Simulation summary

β-ditantalum nitride, (11-20) face, 5.3 Å thick film by r²SCAN+SOC (remark: doubtful: it includes the strain energy of another functional's geometry) -> surface energy γ 3.3 J/m^2
osbornite (titanium nitride), substitutional Ba on the Ti site, 1 of 27 replaced by M11-L -> near-Fermi-level density of states (DOS, window half-width ≈ 0.4 eV) 0.458 states/eV per atom
copper germanium sulfide in Fdd2 by PET-MAD-S 1.6 (machine-learned potential) -> formation energy from the elements -0.4 eV atom⁻¹; vs experimental value: Cu2GeS3 (Cc): formation enthalpy -214 kJ/mol, or -0.369 eV per atom (by electromotive force measurements)
CoCdMgAs2O8 in P1 by MACE-MPA-0 (machine-learned potential) -> Hill-averaged shear modulus G_H 29.88 GPa, Young's modulus E in the Hill approximation 77.75 GPa, ω_max(Γ) of the simulation cell 846.9 cm-1, Poisson's ratio (Voigt–Reuss–Hill average) 0.301, v_L (polycrystal) 4.843 km/s, transverse acoustic velocity v_T in polycrystalline form 2.584 km/s
calcium tetraboride in Pnma by PBEsol -> near-Fermi-level density of states (DOS, window half-width ≈ 0.4 eV) 0.038 states/eV per atom
D022 vanadium trialuminide by BEEF-vdW (remark: doubtful: the average over energy may be far from the value at the Fermi level itself, and can even change the other way) -> near-Fermi-level density of states (DOS, window half-width ≈ 0.4 eV) 0.289 states/eV per atom
Sn4Cu2Ni in C2/m, (010) face, 6.2 Å thick film by HSE12 -> E_vac − E_F 4.4 eV
Sn6Si5C in Cm by PET-OMat-S (machine-learned potential) -> Hill-averaged shear modulus G_H 34.16 GPa, Young's modulus E in the Hill approximation 85.89 GPa, Poisson's ratio (Voigt–Reuss–Hill average) 0.257, hardness (Vickers, empirical estimate) 5.158 GPa, v_L (polycrystal) 4.734 km/s, transverse acoustic velocity v_T in polycrystalline form 2.706 km/s